Within MACE-MPA-0 (machine-learned potential), tetragonal HfGeSi2O8 (I-4m2, No. 119) is found to have an average volume per atom of 10.3 A^3/atom.
orthorhombic NaSn2 (Fmmm, No. 69) was studied in PBE+D3(BJ), where its E_form equals -0.16 eV atom⁻¹. In the lab, NaSn2 (phase not stated) shows a formation enthalpy of -20 kcal/mol (298 K).
Within PBE+D3(BJ), monoclinic MgSn5O6 (Pm, No. 6) (under an applied pressure of 2.5 GPa) is found to have an average volume per atom of 16.9 A^3/atom.
Within PBE, orthorhombic ordered Hf0.75Ti0.25B (Cmmm, No. 65) (fixed Hf3TiC4 cell) is found to have a near-Fermi-level density of states (DOS, window half-width ≈ 0.2 eV) of 0.464 states/eV per atom.
Within PBEsol, orthorhombic BaCd2S3 (Cmmm, No. 65) (under an applied pressure of 4 GPa) is found to have a lattice parameter a of 5.115 Å, a unit cell dimension b of 14.99 Å, a cell parameter along the c axis of 3.856 Å, a density of 5.147 g/cc, an average nearest-neighbour interatomic distance of 2.598 Å and a minimum first-shell coordination distance d_min of Ba of 3.160 Å.
Ba2TiNbO6 (P4/mmm) was studied in PBEsol, where its E_form equals -3.15 eV atom⁻¹.
trigonal ordered Cd0.5Zn0.5S (P3m1, No. 156) (uniaxial strain ε = -3.6% along [1-100]) was studied in PBEsol, where its mean transverse strain ε_trans equals 1.184 %.
Within mBJ, orthorhombic ordered Cd0.5Zn0.5O (Pmc2_1, No. 26) (uniaxial strain ∥ [001]: +3%, transverse dimensions constant) is found to have a calculated bandgap energy of 1.76 eV.
Within PBEsol, KCdI3 (Pm-3m) (at 4 GPa) is found to have a minimum optical phonon frequency ω_min at the Γ point (imaginary modes negative) of -30.32 cm⁻¹.
Within PBEsol+D3(BJ), tetragonal ordered Mg0.5Hg0.5Te (P4/mmm, No. 123) (remark: doubtful) is found to have an average electron speed at the Fermi level of 7.283 10⁵ m/s.
monoclinic Ti2PtAl5 (P2, No. 3) was studied in r2SCAN, where its near-Fermi-level density of states (DOS, window half-width ≈ 0.2 eV) equals 0.521 states/eV per atom.
Within PET-OMat-S (machine-learned potential), SnSi2C3 (P3m1) is found to have an E_form of 0.23 eV atom⁻¹.
tetragonal NaYBi6 (P4/mmm, No. 123) ((001) in-plane biaxial strain of -2%) was studied in PBEsol (remark: doubtful), where its energy difference ΔE with respect to the unstrained lattice equals 3.330 meV atom⁻¹.
Within PBE, Ba4SrZr5O15 (Cmmm) (+1.5% biaxial strain in the (001) plane) is found to have an energy difference ΔE with respect to the unstrained lattice of 6.630 meV atom⁻¹ and a mean in-plane normal stress in the tension-positive convention of 4.581 GPa.
tetragonal FePt2Ni (P4/mmm, No. 123) (uniaxial strain ε = -1.2% along [001]) was studied in EAM (force field), where its average volume per atom equals 12.7 A^3/atom.
Within r2SCAN+SOC, cubic Pd (palladium) (Fm-3m, No. 225) (under an applied pressure of 1.5 GPa) is found to have an average volume per atom of 14.8 A^3/atom. As measured, Pd (Fm-3m) at ambient pressure has a volume of 14.71 Å³/atom (diffraction).